DFT results

[MACE-MPA-0 (machine-learned potential)] GeSiCSn (No. 31): average volume per atom = 17.3 Å³/atom
[LDA] Mo3VS2Te6 (No. 25), biaxial ε_∥ = +3%, (010) plane: density of states N(E) averaged over approximately E_F ± 0.4 eV = 0.410 states/eV per atom, ΔE vs. the undeformed cell = 19.89 meV atom⁻¹, average in-plane stress (σ_xx + σ_yy)/2 (tensile > 0) = 4.468 GPa
[LDA] SnSiGe2 (P3m1): average volume per atom = 23.9 Å³/atom
[PBE] β-quartz GeO2, at 6 gigapascals: calculated direct band gap = 3.188 eV [observed: GeO2 (rutile, P42/mnm) at ambient pressure: band gap = 4.68 eV (10 K, optical absorption)]